Simulation summary

When B2 cobalt monosilicide (shear strain of +2.25% between the [001] and [110] directions) is calculated with DFT-PBEsol (remark: without LO-TO splitting), the highest zone-center phonon is 304 cm-1. In experiments on unstrained CoSi (B20 cubic, P213), the highest zone-centre phonon is 423.4 cm⁻¹ (single crystal, 40 K, inelastic neutron scattering).

We ran DFT (LDA) on L12 PtNi3 in Pm-3m (-1% biaxial strain in the (110) plane) and found that its density of states within about 0.2 eV of the Fermi level is 1.781 states/eV per atom, its mean Fermi velocity is 2.376 10⁵ m/s, its spin polarisation near the Fermi level is -43.09 % and its largest spin moment on one atom is 0.512 μB.